First-principles data

Q: What does PBEsol+DMFT give for tetragonal TiMnCo4Pb2 [P4/nmm, tetragonal] (in the TiMnCo4Sn2 lattice)?
A: The computed bandgap is 0.00 eV.

Q: What does r2SCAN+D3(BJ) give for triclinic C12H18Cd2Cl4N6Se2 [P-1, triclinic]?
A: The computed bandgap is 2.92 eV.

Task: estimate the DFT-HSE06 result for YAsSb [P4/nmm].
Answer: computed bandgap 0.00 eV

Q: What does DD-r2SCANH give for C17H10N5O8S4 [P-1] (remark: doubtful: the k-mesh, or the interpolation on it, may be too coarse)?
A: The computed bandgap is 1.66 eV.

Q: What does HSEsol give for orthorhombic Ca2PtCuAl4 [Amm2, orthorhombic]?
A: The computed bandgap is 0.00 eV.

Task: estimate the HSEsol result for ideal beta-cristobalite SiO2.
Answer: computed bandgap 7.22 eV
As measured, SiO2 (quartz, P3121) has a band gap of 9.0 eV (approximate).

Q: What does TPSSh give for InSH [Pm] (+1% uniaxial strain along [001])?
A: The computed bandgap is 2.44 eV.

Task: estimate the TASK result for cubic Ca2ZrPdO6 [Fm-3m, cubic].
Answer: computed bandgap 1.96 eV

Task: estimate the DFT-PBEsol result for Ti3Ag3Co2 [R-3m].
Answer: computed bandgap 0.00 eV

Q: What does DFT-HSE06 give for rhombohedral Mg2Cd5Se2Te5 [R3m, rhombohedral]?
A: The computed bandgap is 1.33 eV.

Task: estimate the CAM-B3LYP+SOC result for BaSr2Bi2O6 [I4/mmm].
Answer: computed bandgap 3.42 eV

Q: What does mBEEF give for rhombohedral Pb3Hg2Se5 [R-3m, rhombohedral]?
A: The computed bandgap is 0.00 eV.

Task: estimate the OFR2 result for hexagonal Ni3In2Bi [P6/mmm, hexagonal].
Answer: computed bandgap 0.00 eV

Task: estimate the GW (G0W0@r2SCAN) result for Ba3V2O8 [R-3m] (-2% biaxial strain in the (0001) plane).
Answer: computed bandgap 6.29 eV
In the lab, unstrained Ba3V2O8 (R-3m) shows a band gap of 3.8 eV (powder, diffuse reflectance).

Q: What does DFT-HSE06 give for orthorhombic Mg2CdS2Te [Cmc2_1, orthorhombic] (in the Mg2ZnS2Te lattice)?
A: The computed bandgap is 3.33 eV.

Task: estimate the TPSS result for monoclinic InBiS2 [C2/m, monoclinic].
Answer: computed bandgap 0.00 eV

Q: What does sX-LDA give for tetragonal Ti5WFe4 [P4/mmm, tetragonal] (4 GPa)?
A: The computed bandgap is 0.00 eV.

Task: estimate the DFT-HSE06 result for monoclinic Al3B2As4Sb [Cm, monoclinic].
Answer: computed bandgap 1.44 eV

Q: What does DFT-HSE06 give for monoclinic Pb3Zn2CdS3Se3 [Cm, monoclinic]?
A: The computed bandgap is 1.73 eV.

Task: estimate the DFT-HSE06 result for CsAgF6 [R-3].
Answer: computed bandgap 3.97 eV

Q: What does DFT (LDA) give for cubic LaAlO3 [Pm-3m, cubic] (in the LaTiO3 lattice)?
A: The computed bandgap is 3.26 eV.
Experimentally, unstrained LaAlO3 (R-3c) has a band gap of 5.6 eV (single crystal, optical measurement).

Task: estimate the DFT-HSE06 result for monoclinic K4NaLiB2P4 [Cm, monoclinic].
Answer: computed bandgap 2.52 eV

Task: estimate the DFT-PBEsol result for orthorhombic Ni6Pd2Sn3Sb [Pmm2, orthorhombic].
Answer: computed bandgap 0.00 eV

Q: What does HSE06+D3(BJ) give for triclinic C30H36Br2N2O4 [P-1, triclinic] (1.5 GPa)?
A: The computed bandgap is 2.00 eV.

Q: What does WC give for tetragonal Ca2GaTaO6 [I4/m, tetragonal]?
A: The computed bandgap is 4.31 eV.

Q: What does TM give for orthorhombic In3B2NAs4 [Imm2, orthorhombic]?
A: The computed bandgap is 0.00 eV.

Q: What does TPSSh give for triclinic Co8P8Te5Se3 [P1, triclinic] ((001)-plane biaxial strain: -3%, cell clamped out of plane)?
A: The computed bandgap is 1.01 eV.

Task: estimate the DFT-HSE06 result for monoclinic Y4Hf3Zr3O18 [Cm, monoclinic] (5 GPa).
Answer: computed bandgap 4.50 eV

Q: What does r2SCAN+D3(BJ) give for rhombohedral GeI3 [R-3, rhombohedral]?
A: The computed bandgap is 2.09 eV.

Task: estimate the DD-r2SCANH result for Ca2PbI6 [P-31m].
Answer: computed bandgap 4.93 eV

Q: What does DFT-HSE06 give for orthorhombic AuAlO2 [Pna2_1, orthorhombic]?
A: The computed bandgap is 3.04 eV.

Task: estimate the DFT-HSE06 result for orthorhombic BaSrRu2O6 [Imm2, orthorhombic] (under uniaxial strain of +1.5% in the [001] direction).
Answer: computed bandgap 0.00 eV